Simulation summary

Formula; Symmetry; System; experimental value; Functional; Remark; Calculated energy gap [eV]
orthorhombic In2Cu8PdNi; #71; -; -; LDA; -; 0.00
ThSi2-type YSi2; #141; -3% uniaxial strain parallel to [100]; unstrained YSi2 (phase not stated): band gap = 0 eV (metallic, no gap); HSE06; -; 0.00
orthorhombic Ga6CdZn2W3; #69; -; -; PBEsol; -; 0.00
PdSe2I6; P-1; at 4 GPa; -; vdW-DF3-opt1; -; 0.29
BaSr3Hf4O12; P4/mmm; -; -; HSE12s; -; 5.52
wurtzite BeS; #186; +0.75% (11-20) biaxial strain; unstrained BeS (F-43m): band gap = 5.5 eV; PBEsol; -; 3.42
orthorhombic Al2NP; #31; (001) biaxial strain, ε_∥ = +3%, ε_⊥ = 0; -; r2SCAN0; -; 1.87
orthorhombic IrMo2Nb; #40; -; -; vdW-DF-cx; -; 0.00
Hf4Sn2Bi3Sb3; Fmm2; -; -; HSE06; -; 0.00
wolframite-type MoNiO4; -; -3% (001) biaxial strain; unstrained MoNiO4 (P2/c): band gap = 1.7 eV (polycrystal, 295 K, optical reflectance edge); M05; not the ground state; 3.59
tetragonal Cs2SeF2Cl4; #139; under uniaxial strain of +2.25% in the [110] direction, other dimensions fixed; -; HSE06; -; 3.60
RuIrGeSi; Cmmm; -; -; HSE06; -; 0.00
rhombohedral Cs3PS3; #160; +1.5% uniaxial strain parallel to [1-100]; -; DD-RSH-CAM; -; 4.31
Sc2S3; R-3; -; Sc2S3 (Fddd): band gap = 2.8 eV; HSE06; -; 2.44
cubic CuPtCaSr; #216; -; -; HSE06; -; 0.00
HfV2PtS8; C2/m; on the lattice of HfSn2PtS8; -; MVS; -; 0.00
SiH; P-3m1; -; -; LDA (VWN); -; 1.87
orthorhombic ZnMgSSe; #25; at a pressure of 0.5 GPa; -; HSE06; -; 3.21
hexagonal K2SeS; #186; -; -; DD-RSH-CAM; -; 3.62
hexagonal Sn3C; #186; -; -; HISS; -; 0.00
tetragonal AgPt5P; #123; -; -; HSE06; -; 0.00
monoclinic NbLaCa2O6; #12; -; -; HISS; -; 5.20
1T-HfS2; P-3m1; +1.5% biaxial strain in the (0001) plane; unstrained HfS2 (1T octahedral layered, P-3m1): band gap = 1.96 eV; GW (G0W0 from r2SCAN); -; 2.28
rhombohedral Al2PSb; #160; +2.4% (0001) biaxial strain; -; LC-ωPBE; -; 5.42
cubic BeMg3Te4; #215; -; -; GLLB-SC; -; 4.23
monoclinic Au2RbKCs2P2; #6; at a pressure of 2 GPa; -; r2SCAN; -; 0.93
trigonal ZnMg2As2; #156; -; -; HSE06; -; 1.13
tetragonal Al4PAs2Sb; #111; -; -; HSE06; -; 1.25
cubic GaPO4; #216; -; GaPO4 (P3121): band gap = 7.1 eV; r2SCANh+SOC; -; 6.20
cubic GaPtNb; #216; -; -; LDA (VWN); -; 0.45
rocksalt TaC; -; +0.8% (110) biaxial strain; -; HSE06; -; 0.00
hcp MoH; -; -; -; HSE06; -; 0.00